AgCu4Al3 [P3m1]; EAM (force field); incompressibility: 101 GPa
hexagonal As1 Ca1 Cu1 [No. 187], (11-20) surface plane, thickness t = 8.1 Å; mBEEF; theoretical direct band gap: 0.237 eV
tetragonal Br2 Cl4 Cs2 Te1 [No. 139], (100) surface plane, thickness t = 11.3 Å; HSE06; electron affinity χ: 3.5 eV
orthorhombic Br1 Cr2 I1 Te2 [No. 25], isolated sheet, 1 layer thick; HSE06+D3(BJ) (remark: doubtful: it includes the strain energy of another functional's geometry); formation energy from the elements: -0.7 eV atom⁻¹
monoclinic In2 S3 [No. 8], neutral interstitial hydrogen, 35-atom simulation cell; r2SCAN; theoretical maximum gap around the Fermi energy: 1.312 eV; theoretical HOMO-LUMO energy gap ΔEHL: 0.000 eV; vs experimental value: undoped In2 S3 (beta, tetragonal, I41/amd): band gap = 2.0 eV (single crystal, optical absorption)
Al2S3 [R-3c]; HSE06; formation energy from the elements: -1.1 eV atom⁻¹; vs experimental value: Al2S3 (P61): formation enthalpy = -172.9 kcal/mol (298 K, combustion microbomb calorimetry)
tetragonal Mn1 Ni3 [No. 139], (100) surface plane, thickness t = 3.5 Å; vdW-DF2 (remark: not the ground state); DOS near EF (about ±0.2 eV): 1.218 states/eV per atom; spin polarization near the Fermi level: -63.60 %; highest spin moment of any atom: 3.968 Bohr magnetons
cubic Ag1 Mg2 Ni1 [No. 225], neutral nickel monovacancy, 32-atom simulation cell; optB88-vdW; DOS near EF (about ±0.4 eV): 0.417 states/eV per atom
WSeS [P-6m2], neutral W-on-S antisite, 24-atom cell, from the pure elements; rev-vdW-DF2; formation energy: 6.4 eV
tetragonal K3 O4 V1 [No. 121], (100) surface plane, thickness t = 8.3 Å; HSE06; ionization potential: 5.9 eV
Mo4InGeC2 [P-6m2], Cl substituting for C, 1 in 8; rev-vdW-DF2 (remark: doubtful: it includes the strain energy of another functional's geometry); substitution energy E_sub: 2.9 eV
tetragonal C1 N1 O2 Sc4 [No. 139], (100) surface plane, thickness t = 9.0 Å; HSE06 (remark: doubtful: it includes the strain energy of another functional's geometry); E_surf: 1.1 J m⁻²